DFT results

| compound | symmetry | functional | formation energy [eV/atom] | lab value |
|---|---|---|---|---|
| LuIr2Be2 | I4/mmm | r²SCAN | -0.60 | - |
| In | P63/mmc | r²SCAN | 0.00 | - |
| NiVO2 | P21/m | r²SCAN | -1.82 | - |
| tetragonal LiSi | I4$_1$/a, tetragonal | r²SCAN | -0.21 | formation enthalpy = -37 kJ/mol (at 298 K, from hydrogen sorption equilibria) |
| orthorhombic BaSrZn$_2$O$_4$ | Amm2, orthorhombic | r²SCAN | -2.28 | - |
| orthorhombic Mg$_2$Ga | Pnnm, orthorhombic | r²SCAN | -0.07 | Mg2Ga (P-62c): formation enthalpy = -35.1 kJ/mol (referred to solid Mg and solid Ga) |
| LiNiO2 | C2/m | HSE06 | -1.52 | LiNiO2 (R-3m): formation enthalpy = -593.2 kJ/mol (powder, 298 K, high-temperature oxide melt drop solution calorimetry) |
| triclinic CsInSi$_7$Te$_{12}$ | P1, triclinic | HSE06 | -0.26 | - |
| tetragonal Li$_2$SiN$_4$S | I-4, tetragonal | r²SCAN | -0.67 | - |
| CsPt9CuSiAs2 | Amm2 | r²SCAN | -0.40 | - |
| orthorhombic CrMoSe$_2$S$_2$ | Pmc2$_1$, orthorhombic | r2SCAN+rVV10 | -0.72 | - |
| monoclinic KCaWReO$_8$ | P2/c, monoclinic | r²SCAN | -2.44 | - |
| cubic GeSi$_4$Se$_6$ | F-43m, cubic | r²SCAN | -0.38 | - |
| rhombohedral Ga$_2$BiSb$_2$ | R3m, rhombohedral | r²SCAN | -0.13 | - |
| monoclinic Mg$_4$Ti$_5$N$_9$ | C2/m, monoclinic | r²SCAN | -1.61 | - |
| Ta3Si2 | P4/mbm | r2SCAN+rVV10 | -0.62 | - |
| monoclinic Mn$_3$NbO$_8$ | P2, monoclinic | HSE06 | -1.96 | - |
| PtCdTe2Cl2 | P-3m1 | r2SCAN+rVV10 | -0.90 | - |
| monoclinic NaW$_3$Te$_3$ | C2/m, monoclinic | r2SCAN+rVV10 | -0.26 | - |
| Si41C39 | P-4 | r²SCAN | -0.25 | - |
| AuLa5Te4 | I4/m | r²SCAN | -1.65 | - |
| cubic Cd$_4$SeS$_3$ | P-43m, cubic | r2SCAN+rVV10 | -0.77 | - |
| cubic MgCuP$_7$ | P2$_1$3, cubic | r²SCAN | -0.20 | - |
| tetragonal Co$_3$P | P4/nmm, tetragonal | PBEsol | -0.46 | - |